* Lu₂GeWO₈ [I-4, #82]: HSE ΔHf -2.75 eV atom⁻¹
* Pd₄Te₃ [R-3m, #166]: r2SCAN+rVV10 net magnetization 0.00 μB per atom
* Sc₂ZrH₆ [I4/mmm, #139]: r²SCAN net magnetization 0.00 μB per atom
* Ni₂NbSe₃ [P2₁/m, #11]: HSE theoretical bandgap energy 0.00 eV
* RbKBi₂O₄ [C2, #5]: r²SCAN theoretical bandgap energy 2.31 eV
* Ca₂Rh₃O₇ [C2/m, #12]: r²SCAN (remark: the magnetic order is undecided) net magnetization 0.08 μB per atom
* Pb4O(BO3)(PO4) [P21/c]: r2SCAN+rVV10 elastic shear modulus 28 GPa, Young's modulus (Y) 73 GPa
* RhCuSi [Pnma, #62]: r²SCAN net magnetization 0.00 μB per atom
* Cu₃InS₃ [R-3, #148]: r²SCAN ΔHf -0.36 eV atom⁻¹
* PrPt₂B [P6₂22, #180]: GGA-PBE V/N 17.6 Å^3/atom
* RuO(SeO₃) [C2/m, #12]: r2SCAN+rVV10 ΔHf -0.96 eV atom⁻¹
* C₆H₉PN₂ [Cm, #8]: r2SCAN+D4 ΔHf 0.03 eV atom⁻¹
* Sr₂Lu₄ZnO₉ [C2/m, #12]: r²SCAN net magnetization 0.00 μB per atom
* CsKFe₂S₄ [C2, #5], element: Fe: PBEsol+U+V (U and V by linear response) largest atomic magnetic moment from PBEsol+U+V 3.47 μ_B
* Hg3Te2Cl2 [I213]: GGA-PBE net magnetization 0.00 μB per atom
* BaNi₃FeO₈ [C2/m, #12]: derived from a Pourbaix diagram (r2SCAN+U, with tabulated energies of ions and oxides) maximum aqueous decomposition free energy per nickel atom between 0.6 and 1.5 V at pH 14 1.33 eV
* NBT [Amm2, #38]: r2SCAN+rVV10 mass density 6.02 g/cm3, cohesive energy 5.77 eV atom⁻¹; vs experimental value: Na0.5Bi0.5TiO3 (alloy, rhombohedral perovskite, R3c): density = 6.01 g/cm³ (ceramic, X-ray density, powder XRD Rietveld)
* FeZn₃ [I4/mmm, #139]: r²SCAN net magnetization 0.00 μB per atom
* KMn₂O₄ [Pm, #6]: r2SCAN+U V/N 13.6 Å^3/atom
* CeZnSi [P6₃/mmc, #194]: r²SCAN maximum local moment m_max 1.04 μ_B, μ_0M_s 0.23 T, unsigned degree of spin polarisation at EF 7 %, lowest energy among non-FM spin configurations, referenced to FM 34 meV per magnetic atom
* Na₂Ga₂O(BO₃)₂ [P-31c, #163]: r²SCAN V/N 12.2 Å^3/atom
* Ti₄RuSi₃ [I4/mcm, #140]: GGA-PBE ΔHf -0.73 eV atom⁻¹
* Rb3Au2I5 [C2/m]: GGA-PBE ΔHf -0.91 eV atom⁻¹
* LiMo₃C₂O₂ [P6₃/mmc, #194]: r²SCAN ΔHf -1.15 eV atom⁻¹
* Hf2CoH5 [I4cm]: r²SCAN V/N 8.1 Å^3/atom
* Ti₂Tc [P4/mmm, #123]: r²SCAN net magnetization 0.00 μB per atom
* Hf₂Fe [Fd-3m, #227]: r²SCAN net magnetization 0.00 μB per atom
* LuCr(BO3)2 [R-3]: GGA-PBE theoretical bandgap energy 2.22 eV
* Mn3Ru [I4/mmm]: r²SCAN maximum local moment m_max 3.72 μ_B, μ_0M_s 0.85 T, unsigned degree of spin polarisation at EF 65 %, lowest energy among non-FM spin configurations, referenced to FM -341.6 meV per magnetic atom
* BaCuN [C2/c, #15]: GGA-PBE net magnetization 0.00 μB per atom
* CsGeF3 [R3m], compare: mixture: PBEsol against the same mixture PBEsol energy relative to the mixture of competing phases 75 meV/atom
* RbPuO₃ [I4/mcm, #140]: r²SCAN elastic shear modulus 60 GPa, Young's modulus (Y) 146 GPa